{"formula": "monoclinic Cd3TeO6 (tricadmium tellurate)", "sg": "P2_1/c, monoclinic", "case": "+1% isotropic strain within the (001) plane", "xc": "HSE06@PBE", "calculated band gap [eV]": 2.11}
{"formula": "CdTe (cadmium(II) telluride)", "xc": "HSE06@PBE", "calculated band gap [eV]": 1.35, "expt.": "band gap 1.5 eV (sphalerite, at Γ)"}
{"formula": "monoclinic Fe3CoNi8", "sg": "P2/m, monoclinic", "case": "+2.25% strain along the [001] axis, no transverse cell relaxation", "xc": "DFT-r2SCAN", "calculated band gap [eV]": 0.00}
{"formula": "ScBiSe2Te", "case": "isolated sheet", "xc": "r²SCAN+D3(BJ)", "calculated band gap [eV]": 1.06}
{"formula": "orthorhombic GeSi2", "sg": "Imma, orthorhombic", "case": "pressure: 4.5 GPa", "xc": "GW (G₀W₀@PBEsol)", "calculated band gap [eV]": 0.86}
{"formula": "cubic strontium titanium trioxide", "case": "-3% isotropic strain within the (111) plane", "xc": "GW (G₀W₀@PBEsol)", "calculated band gap [eV]": 3.37, "expt.": "unstrained SrTiO3 (Pm-3m): band gap 3.2 eV (bulk)"}
{"formula": "rhombohedral Co3SeSi2S", "sg": "R3m, rhombohedral", "xc": "DFT-PBEsol", "calculated band gap [eV]": 0.00}
{"formula": "K2NiF4-type Sr2ZrO4", "case": "-4.5% isotropic strain within the (001) plane", "xc": "HSE06@PBE", "calculated band gap [eV]": 5.64}
{"formula": "trigonal MgZn2O3", "sg": "P3m1, trigonal", "case": "P3m1 site ordering, fraction of unlike pairs = 33%", "xc": "PBE0@PBE", "calculated band gap [eV]": 3.85, "expt.": "MgZn2O3 (alloy, P63mc): band gap 3.99 eV (film, optical transmission)"}
{"formula": "GaSb (gallium(III) antimonide)", "case": "using the GaBi cell parameters", "xc": "PBE+D3(BJ)", "calculated band gap [eV]": 0.00, "expt.": "unstrained GaSb (sphalerite, F-43m): band gap 0.72 eV (at Γ)"}
{"formula": "hexagonal Cd2InGaO5", "sg": "P6_3/mmc, hexagonal", "case": "using the Zn2InGaO5 cell parameters", "xc": "DFT (LDA)", "calculated band gap [eV]": 0.48}
{"formula": "zincblende boron monophosphide", "sg": "F-43m, cubic", "case": "+2.25% isotropic strain within the (001) plane", "xc": "DFT-PBE", "calculated band gap [eV]": 0.83, "expt.": "unstrained BP (adamantine, F-43m): band gap 2.0 eV (300 K)"}
{"formula": "CsRbMnH6", "sg": "F-43m", "xc": "DFT-HSE06", "remark": "doubtful: the step to a band edge, which was taken from another method's bands, may not hold here", "calculated band gap [eV]": 4.44}
{"formula": "monoclinic Na4SiGeO6", "sg": "Cm, monoclinic", "case": "pressure: 6 GPa", "xc": "PBEsol0", "calculated band gap [eV]": 5.96}
{"formula": "SnO2", "sg": "P42/nmc", "xc": "PBE0", "calculated band gap [eV]": 3.16, "expt.": "SnO2 (P42/mnm): band gap 3.5 eV (n-type electrode)"}
{"formula": "monoclinic ScYO3", "sg": "Cm, monoclinic", "xc": "DFT-r2SCAN", "calculated band gap [eV]": 4.37, "expt.": "ScYO3 (amorphous): band gap 6.0 eV (film)"}